crystal; symmetry; case; measured; functional; remark; result
antiperovskite PbCa3O; -; -; volume 22.77 Å³/atom (diffraction); revPBE+D3(BJ); -; volume 22.4 Å³/atom
NaNO2; Imm2; (010) surface, 10.8 Å film; -; PBE0@PBE; -; electron affinity 3.24 eV
WNbC2(1 1 0) surface; P4/mmm; film thickness 6.6 Å; -; DFT-PBEsol; -; work function 4.09 eV
Ti4Si3Ge; P2/m; neutral point defect V_Si (site 2 of 3), 32-atom host supercell, chemical potentials taken from the elemental phases; -; DFT-PBEsol; -; formation energy 2.36 eV
Ga2In3P2As3(11-20) surface; R3m; film thickness 4.1 Å; -; DFT-r2SCAN; -; surface energy 0.53 J/m2
AlGa2InO6; R3; point defect Pb_Al, 1 out of 4; -; LAK; doubtful: it includes the strain energy of another functional's geometry; substitution energy 7.03 eV
MoWTaN3; P3m1; point defect Cl_N (next to 3 Mo and 3 Ta), 1 out of 12; -; DFT-PBEsol; -; density of states within about 0.4 eV of the Fermi level 0.349 states/eV per atom
LiNaS2(0 1 0) surface; C2/m; film thickness 11.4 Å; -; DFT-PBE; -; ionization energy 4.73 eV
NiPd2PtSi4; Pm; -; -; PET-OMat-S (machine-learned potential); -; bulk modulus 153 GPa
Zn3Pd4La2Ge3; P6/mmm; -; -; DFT-PBE; doubtful: it includes the strain energy of another functional's geometry; formation energy -0.61 eV/atom
TlSbSn2O6; Amm2; -; -; PET-OMat-S (machine-learned potential); -; volume 14.4 Å³/atom
HfGeTe4(1 1 0) surface; Cmc2_1; film thickness 7.7 Å; -; HSE06@PBE; -; electron affinity 4.10 eV
AlGaAs2(1 0 0) surface; Pmn2_1; film thickness 8.0 Å; -; HSE06@PBE; -; computed band gap 1.75 eV
Sn2InAu(1 1 0) surface; P4/mmm; film thickness 9.7 Å; -; DFT-PBEsol; -; work function 4.23 eV
Pd2GeSi(1 0 0) surface; P2_1; film thickness 9.9 Å; -; DFT-PBEsol; -; surface energy 0.82 J/m2
W2B; I4/mcm; -; -; DFT-PBEsol; -; density of states within about 0.2 eV of the Fermi level 0.583 states/eV per atom
orthorhombic palladium monosilicide(0 0 1) surface; -; film thickness 9.1 Å; -; DFT (LDA); -; density of states within about 0.2 eV of the Fermi level 0.472 states/eV per atom
Pd; Fm-3m; neutral H interstitial, 27-atom cell; -; DFT-PBEsol; doubtful; density of states within about 0.4 eV of the Fermi level 1.487 states/eV per atom
W2Se3Te; P3m1; As substituting for Se (site 3 of 3), 16.7% As; -; PBE+D3(BJ); doubtful; "net spin moment of the cell 0.088 μB; largest spin moment on one atom 0.039 μB"
GeSi5; C2/m; -; -; GFN1-xTB (tight binding); -; "shear modulus (Hill average) 44.27 GPa; Young's modulus (Hill average) 112.7 GPa; Poisson's ratio (Hill average) 0.273; Vickers hardness (empirical estimate) 6.684 GPa; longitudinal speed of sound in a polycrystal 7.329 km/s; transverse speed of sound in a polycrystal 4.096 km/s"
TiCoF6; Fm-3m; neutral point defect V_Co, periodic cell with 32 atoms; -; DFT-r2SCAN; not the ground state; "mean outward shift of the defect site's first shell of neighbours 0.104 Å; largest shift of a host atom 0.104 Å"
cesium silver indium chloride double perovskite; Fm-3m; -; -; WC; -; computed band gap 0.79 eV
chalcopyrite MgSiN2; I-42d; neutral N vacancy, 32-atom cell; undoped MgSiN2 (Pna21): band gap 5.6 eV (X-ray emission and absorption); DFT-PBEsol; -; "computed widest gap near the Fermi level 1.887 eV; computed gap between filled and empty levels 0.000 eV"
SnTiBa2O6; Fm-3m; -; -; DFT-HSE06; doubtful: it includes the strain energy of another functional's geometry; energy of mixing from BaTiO3 and BaSnO3 in the R3m structure -3.434 meV/atom
SnNbS2; P6_3/mmc; neutral point defect Sn_Nb, periodic cell with 32 atoms; -; DFT-PBE; -; density of states within about 0.4 eV of the Fermi level 0.395 states/eV per atom
VTi2C3; Immm; -; -; PET-MAD-S 1.6 (machine-learned potential); -; "shear modulus (Hill average) 164.0 GPa; Young's modulus (Hill average) 400.2 GPa; highest zone-centre vibration of the computed cell 661.6 cm⁻¹; energy of mixing from TiC and VC in the Fm-3m structure -5.574 meV/atom; Poisson's ratio (Hill average) 0.220; longitudinal speed of sound in a polycrystal 9.421 km/s"
InSc2Y2N5(1 0 0) surface; C2/m; film thickness 9.5 Å; -; DFT (LDA); -; computed band gap 0.00 eV
Hf2Ge; I4/mcm; neutral point defect O_i, 24-atom supercell, Hf-rich conditions; -; DFT-r2SCAN; doubtful: it includes the strain energy of another functional's geometry; formation energy -4.32 eV
rutile titania; P4_2/mnm; neutral point defect V_Ti, -1% biaxial (001) strain, 48-atom supercell, O-rich conditions; -; DFT-r2SCAN; doubtful: it includes the strain energy of another functional's geometry; formation energy 6.32 eV
Zn4AuY; P6/mmm; -; -; DFT-PBEsol; doubtful: it includes the strain energy of another functional's geometry; formation energy -0.34 eV/atom
AlInSb2(11-20) surface; R3m; film thickness 4.5 Å; -; DFT-HSE06; -; electron affinity 3.49 eV
Ga5AlIn2; Fmmm; -; -; DFT-PBE; -; "density of states within about 0.4 eV of the Fermi level 0.417 states/eV per atom; energy of mixing from InAl3 and InGa3 in the Pmmm structure 6.441 meV/atom"